{"formula": "ScAl7P8", "sg": "#115", "xc": "r2SCANh", "computed energy band gap [eV]": 2.18}
{"formula": "Zr3RuOs2", "sg": "#164", "xc": "r2SCAN meta-GGA", "computed energy band gap [eV]": 0.00}
{"formula": "Be5Se4S", "sg": "#160", "xc": "HSE06 hybrid DFT", "computed energy band gap [eV]": 3.35}
{"formula": "TlGe2Te3", "sg": "#162", "xc": "HSE06 hybrid DFT", "computed energy band gap [eV]": 0.00}
{"formula": "LiCaN", "sg": "Pnma", "xc": "HSE06 hybrid DFT", "computed energy band gap [eV]": 2.42}
{"formula": "Co3RhSn3Ge3Te6", "sg": "#148", "xc": "HSE06 hybrid DFT", "computed energy band gap [eV]": 0.96}
{"formula": "LuAlO3", "sg": "#62", "xc": "HSE06 hybrid DFT", "computed energy band gap [eV]": 7.76}
{"formula": "ScSnSe3", "sg": "#162", "xc": "r2SCAN+rVV10", "computed energy band gap [eV]": 0.63}
{"formula": "SrScHf4Pt4Cu2Sn5Sb", "sg": "#156", "xc": "HSE06 hybrid DFT", "remark": "without spin-orbit coupling", "computed energy band gap [eV]": 0.07}
{"formula": "MnMoO4", "sg": "#8", "xc": "HSE06 hybrid DFT", "computed energy band gap [eV]": 2.58}
{"formula": "Cs2PbSi", "sg": "Ibca", "xc": "HSE06 hybrid DFT", "computed energy band gap [eV]": 1.10}
{"formula": "SnSiO4", "sg": "#2", "xc": "HSE06 hybrid DFT", "computed energy band gap [eV]": 3.35}
{"formula": "CsDySb2TeSe4", "sg": "#62", "xc": "HSE06 hybrid DFT", "remark": "4f levels left out", "computed energy band gap [eV]": 1.33}
{"formula": "TiGe2O6", "sg": "#136", "xc": "HSE06 hybrid DFT", "computed energy band gap [eV]": 3.27}
{"formula": "BiSiTe3", "sg": "#148", "lab value": "band gap 0.25 eV (infrared absorption edge)", "xc": "HSE06+D3", "computed energy band gap [eV]": 1.07}
{"formula": "Y3InTe6", "sg": "#141", "xc": "HSE06 hybrid DFT", "computed energy band gap [eV]": 0.56}